Relaxed structures from a DFT study of interstitial Zn in GaAs (F-43m)

They can include metastable forms, forms that only their symmetry keeps from distorting, and reference structures, such as a clean host or a free molecule. Many lattices were held, and may come from another functional.

A supercell with the defect (32 As, 32 Ga and 1 Zn atoms, charge +1, net moment 1 μB), relaxed in r2SCAN:
65
Lattice="0 11.3437 0 -11.3437 0 0 0 0 11.3437" pbc="T T T"
Ga -5.672 0 0.006
Ga -8.501 2.843 0.008
Ga -5.672 5.671 0.004
Ga 0 5.671 0.006
Ga -2.843 8.5 0.008
Ga 0 -0.001 0.075
Ga -2.899 2.898 0.063
Ga -8.445 8.444 0.063
As -9.912 1.432 1.432
As -4.265 1.411 1.43
As -7.087 4.257 1.422
As -1.412 4.265 1.43
As -9.932 7.078 1.43
As -4.257 7.086 1.422
As -7.078 9.932 1.43
As -1.432 9.911 1.432
Ga -8.503 0 2.836
Ga -2.841 0 2.836
Ga -5.672 2.839 2.836
Ga 0 2.841 2.836
Ga -8.504 5.671 2.836
Ga -2.839 5.671 2.836
Ga -5.672 8.504 2.836
Ga 0 8.502 2.836
As -7.078 1.411 4.243
As -1.432 1.432 4.241
As -9.932 4.265 4.243
As -1.412 7.078 4.243
As -9.912 9.911 4.241
As -4.266 9.932 4.243
As -4.257 4.257 4.251
As -7.087 7.086 4.251
Ga 0 0 5.598
Ga -8.445 2.899 5.609
Ga -2.899 8.444 5.609
Ga -5.672 0 5.667
Ga -2.843 2.843 5.665
Ga -5.672 5.671 5.669
Ga 0 5.671 5.667
Ga -8.501 8.5 5.665
As -4.267 1.432 7.076
As -9.887 1.456 7.051
As -7.078 4.265 7.097
As -1.432 4.267 7.076
As -9.912 7.076 7.076
As -4.266 7.078 7.097
As -7.076 9.911 7.076
As -1.457 9.886 7.052
Ga -8.433 0 8.508
Ga -2.911 -0.001 8.508
Zn 0 -0.001 8.508
Ga -5.672 2.841 8.508
Ga 0 2.91 8.508
Ga -8.503 5.671 8.508
Ga -2.841 5.671 8.508
Ga 0 8.432 8.508
Ga -5.672 8.502 8.508
As -7.077 1.432 9.94
As -9.912 4.267 9.941
As -4.266 4.265 9.92
As -7.078 7.078 9.92
As -1.432 7.076 9.941
As -4.267 9.911 9.941
As -1.457 1.456 9.965
As -9.887 9.886 9.965

A supercell with the defect (108 As, 108 Ga and 1 Zn atoms, charge +1, net moment 1 μB), relaxed in r2SCAN:
217
Lattice="0 17.0155 0 -17.0155 0 0 0 0 17.0155" pbc="T T T"
Ga -5.687 0.003 0.008
Ga -14.171 2.844 0.008
Ga -8.508 2.84 0.005
Ga -11.34 5.675 0.002
Ga -5.686 5.687 0.006
Ga -0.004 5.689 0.009
Ga -14.175 8.507 0.005
Ga -8.507 8.508 0.002
Ga -2.84 8.509 0.004
Ga -17.012 11.329 0.008
Ga -11.329 11.329 0.006
Ga -5.675 11.34 0.002
Ga -8.507 14.175 0.004
Ga -2.844 14.171 0.009
Ga -11.327 17.012 0.009
Ga -0.001 0 0.079
Ga -2.906 2.913 0.07
Ga -14.103 14.11 0.07
As -15.583 1.433 1.438
As -9.921 1.42 1.424
As -4.273 1.414 1.437
As -12.757 4.258 1.423
As -7.093 4.257 1.421
As -1.414 4.275 1.441
As -15.595 7.094 1.424
As -9.925 7.091 1.42
As -4.257 7.092 1.422
As -12.758 9.923 1.421
As -7.092 9.924 1.42
As -1.421 9.921 1.424
As -15.602 12.743 1.437
As -9.923 12.758 1.421
As -4.26 12.756 1.424
As -12.741 15.602 1.441
As -7.094 15.595 1.424
As -1.434 15.582 1.439
Ga -8.507 0 2.841
Ga -11.34 2.838 2.839
Ga -5.684 2.843 2.849
Ga -14.178 5.675 2.839
Ga -8.509 5.675 2.838
Ga -11.341 8.506 2.838
Ga -5.674 8.509 2.839
Ga 0 8.508 2.841
Ga -14.173 11.331 2.849
Ga -8.506 11.341 2.839
Ga -2.838 11.34 2.84
Ga -5.675 14.177 2.84
Ga -2.844 0.003 2.851
Ga -0.003 2.843 2.852
Ga -2.841 5.687 2.85
Ga -17.012 14.171 2.851
Ga -11.329 14.174 2.85
Ga -14.172 17.012 2.852
As -12.757 1.42 4.258
As -7.095 1.418 4.259
As -1.42 1.419 4.259
As -15.595 4.259 4.258
As -9.925 4.256 4.255
As -4.257 4.257 4.257
As -12.76 7.09 4.255
As -7.091 7.09 4.255
As -1.418 7.095 4.261
As -15.597 9.92 4.259
As -9.925 9.924 4.255
As -4.256 9.924 4.256
As -12.758 12.758 4.257
As -7.092 12.759 4.256
As -1.421 12.756 4.258
As -15.597 15.595 4.259
As -9.92 15.597 4.261
As -4.26 15.595 4.258
Ga -11.339 0 5.672
Ga -5.677 0 5.671
Ga 0 -0.001 5.672
Ga -14.175 2.84 5.67
Ga -8.508 2.84 5.672
Ga -2.84 2.84 5.672
Ga -11.341 5.675 5.671
Ga -5.674 5.675 5.673
Ga 0 5.677 5.672
Ga -14.176 8.508 5.672
Ga -8.508 8.508 5.672
Ga -2.838 8.508 5.671
Ga -11.341 11.341 5.673
Ga -5.674 11.341 5.67
Ga 0 11.338 5.671
Ga -14.175 14.175 5.672
Ga -8.507 14.178 5.671
Ga -2.84 14.175 5.671
As -15.596 1.419 7.084
As -9.921 1.418 7.085
As -4.26 1.42 7.085
As -12.759 4.256 7.088
As -7.091 4.256 7.09
As -1.421 4.259 7.086
As -15.598 7.095 7.085
As -9.925 7.09 7.089
As -4.256 7.091 7.089
As -12.76 9.924 7.09
As -7.091 9.924 7.089
As -1.418 9.919 7.084
As -15.595 12.755 7.085
As -9.925 12.76 7.089
As -4.257 12.758 7.087
As -12.756 15.595 7.086
As -7.096 15.597 7.084
As -1.42 15.595 7.085
Ga -14.172 0.003 8.491
Ga -8.508 0 8.503
Ga -17.013 2.843 8.491
Ga -11.331 2.842 8.495
Ga -5.675 2.838 8.504
Ga -14.173 5.685 8.495
Ga -8.507 5.674 8.505
Ga -2.838 5.675 8.504
Ga -11.341 8.509 8.505
Ga -5.674 8.506 8.505
Ga 0 8.508 8.503
Ga -14.178 11.341 8.504
Ga -8.509 11.341 8.505
Ga -2.841 11.329 8.493
Ga -11.34 14.178 8.504
Ga -5.686 14.174 8.493
Ga -0.004 14.17 8.491
Ga -2.845 17.012 8.491
As -12.743 1.411 9.907
As -7.094 1.42 9.921
As -1.435 1.433 9.903
As -15.605 4.272 9.907
As -9.924 4.256 9.923
As -4.259 4.258 9.921
As -12.759 7.092 9.923
As -7.091 7.09 9.924
As -1.421 7.094 9.92
As -15.595 9.921 9.921
As -9.925 9.924 9.924
As -4.257 9.923 9.922
As -1.414 12.739 9.905
As -12.757 12.756 9.921
As -7.093 12.758 9.922
As -15.583 15.58 9.903
As -9.921 15.595 9.92
As -4.277 15.602 9.905
Ga -11.327 0.002 11.337
Ga 0.001 0.001 11.259
Ga -8.506 2.84 11.339
Ga -2.843 2.844 11.336
Ga -14.111 2.905 11.275
Ga -17.013 5.689 11.337
Ga -11.331 5.685 11.337
Ga -5.675 5.675 11.342
Ga -14.175 8.509 11.339
Ga -8.508 8.508 11.34
Ga -2.84 8.507 11.339
Ga -11.34 11.341 11.342
Ga -5.684 11.331 11.337
Ga -0.003 11.327 11.336
Ga -2.906 14.11 11.267
Ga -14.172 14.172 11.336
Ga -8.508 14.175 11.339
Ga -5.688 17.012 11.336
As -4.274 1.433 12.747
As -15.557 1.459 12.721
As -1.435 4.276 12.747
As -15.583 12.741 12.747
As -12.739 15.58 12.747
As -1.459 15.557 12.718
As -9.92 1.419 12.76
As -12.743 4.272 12.769
As -7.094 4.259 12.76
As -15.596 7.095 12.76
As -9.921 7.095 12.762
As -4.26 7.094 12.76
As -12.757 9.922 12.76
As -7.095 9.92 12.762
As -1.42 9.92 12.761
As -4.273 12.743 12.766
As -9.921 12.755 12.76
As -7.095 15.595 12.761
Ga -14.096 0.001 14.179
Ga -8.508 -0.001 14.18
Ga -2.915 0 14.18
Ga -11.327 2.843 14.177
Ga -5.688 2.843 14.183
Ga 0.001 2.92 14.179
Ga -14.172 5.689 14.177
Ga -8.508 5.677 14.179
Ga -2.845 5.689 14.183
Ga -11.339 8.508 14.179
Ga -5.677 8.508 14.179
Ga 0 8.508 14.18
Ga -14.172 11.327 14.183
Ga -8.507 11.338 14.179
Ga -2.844 11.329 14.176
Ga -0.001 14.101 14.18
Ga -11.327 14.17 14.183
Ga -5.687 14.171 14.176
Zn -0.004 17.013 14.183
As -12.739 1.433 15.615
As -7.095 1.419 15.6
As -1.459 1.462 15.639
As -15.583 4.276 15.615
As -9.921 4.259 15.6
As -4.277 4.275 15.594
As -12.756 7.094 15.6
As -7.096 7.095 15.598
As -1.42 7.095 15.6
As -15.597 9.92 15.6
As -9.92 9.919 15.598
As -4.26 9.921 15.6
As -12.741 12.739 15.594
As -1.434 12.741 15.613
As -7.094 12.756 15.6
As -15.554 15.557 15.638
As -9.921 15.595 15.6
As -4.275 15.582 15.613

A supercell with the defect (32 As, 32 Ga and 1 Zn atoms, charge +1, net moment 1 μB), relaxed in HSE06 with r2SCAN's correction to the forces for the k-mesh:
65
Lattice="0 11.3332 0 -11.3332 0 0 0 0 11.3332" pbc="T T T"
Ga -5.667 -0.001 0.005
Ga -8.494 2.839 0.008
Ga -5.667 5.666 0.005
Ga -0.001 5.666 0.005
Ga -2.841 8.492 0.008
Ga -0.001 -0.001 0.072
Ga -2.9 2.901 0.067
Ga -8.432 8.433 0.067
As -9.903 1.43 1.43
As -4.262 1.411 1.429
As -7.08 4.253 1.42
As -1.41 4.263 1.429
As -9.922 7.071 1.429
As -4.253 7.08 1.42
As -7.07 9.923 1.429
As -1.43 9.903 1.429
Ga -8.496 -0.001 2.834
Ga -2.838 -0.001 2.833
Ga -5.667 2.836 2.834
Ga -0.001 2.837 2.834
Ga -8.497 5.666 2.834
Ga -2.838 5.666 2.834
Ga -5.667 8.495 2.834
Ga -0.001 8.495 2.833
As -7.071 1.41 4.238
As -1.43 1.43 4.237
As -9.923 4.262 4.238
As -4.253 4.253 4.247
As -7.08 7.08 4.247
As -1.41 7.071 4.237
As -9.903 9.903 4.237
As -4.262 9.923 4.237
Ga -8.435 2.898 5.602
Ga -2.9 8.433 5.599
Ga -0.001 11.332 5.594
Ga -5.667 -0.001 5.663
Ga -2.841 2.839 5.661
Ga -5.667 5.666 5.664
Ga -0.001 5.666 5.663
Ga -8.494 8.491 5.66
As -9.874 1.46 7.04
As -1.46 9.873 7.039
As -4.263 1.43 7.07
As -7.071 4.262 7.09
As -1.43 4.263 7.07
As -9.903 7.07 7.07
As -4.262 7.071 7.089
As -7.07 9.903 7.07
Ga -2.905 -0.001 8.501
Zn 0 -0.001 8.501
Ga -5.667 2.837 8.501
Ga -0.001 2.906 8.501
Ga -8.496 5.666 8.501
Ga -2.838 5.666 8.501
Ga -0.001 8.428 8.501
Ga -5.667 8.495 8.501
Ga -8.427 11.332 8.501
As -7.07 1.43 9.931
As -9.903 4.263 9.931
As -4.262 4.263 9.91
As -7.07 7.071 9.91
As -1.43 7.071 9.93
As -4.262 9.903 9.93
As -1.46 1.461 9.96
As -9.872 9.873 9.96

A supercell with the defect (32 As, 32 Ga and 1 Zn atoms, charge +1, net moment 1 μB), relaxed in PBEsol with r2SCAN's correction to the forces for the k-mesh:
65
Lattice="0 11.3667 0 -11.3667 0 0 0 0 11.3667" pbc="T T T"
Ga -5.685 -0.001 0.002
Ga -8.516 2.85 0.008
Ga -5.683 5.683 0.003
Ga -0.001 5.682 0.002
Ga -2.85 8.516 0.009
Ga -0.001 -0.001 0.068
Ga -2.91 2.905 0.069
Ga -8.462 8.456 0.069
As -9.931 1.436 1.431
As -4.276 1.409 1.435
As -7.1 4.267 1.424
As -1.413 4.273 1.433
As -9.957 7.09 1.435
As -4.266 7.101 1.424
As -1.435 9.931 1.433
As -7.093 9.954 1.433
Ga -8.524 0 2.842
Ga -2.844 -0.001 2.843
Ga -5.683 2.845 2.842
Ga 0 2.843 2.842
Ga -8.521 5.683 2.842
Ga -2.845 5.683 2.842
Ga -5.683 8.522 2.842
Ga -0.001 8.523 2.843
As -7.091 1.412 4.25
As -9.955 4.275 4.25
As -1.434 1.435 4.251
As -4.266 4.267 4.258
As -7.1 7.101 4.258
As -1.413 7.092 4.252
As -9.931 9.932 4.252
As -4.274 9.954 4.252
Ga 0 0 5.617
Ga -8.457 2.91 5.615
Ga -2.91 8.456 5.62
Ga -5.683 0 5.682
Ga -2.849 2.85 5.675
Ga -5.683 5.683 5.68
Ga 0 5.683 5.682
Ga -8.516 8.517 5.675
As -4.272 1.436 7.089
As -9.905 1.462 7.063
As -7.091 4.275 7.113
As -1.434 4.274 7.09
As -9.931 7.094 7.089
As -4.276 7.09 7.116
As -7.093 9.932 7.09
As -1.462 9.905 7.064
Ga -8.459 0 8.525
Ga -2.91 -0.001 8.526
Zn 0.001 0 8.525
Ga -5.683 2.843 8.525
Ga 0 2.908 8.525
Ga -8.523 5.683 8.525
Ga -2.844 5.682 8.526
Ga -5.685 8.523 8.526
Ga -0.001 8.456 8.526
As -4.274 4.273 9.938
As -7.093 7.092 9.938
As -7.093 1.435 9.96
As -1.462 1.461 9.987
As -9.931 4.274 9.96
As -1.435 7.092 9.96
As -9.905 9.904 9.987
As -4.274 9.931 9.96
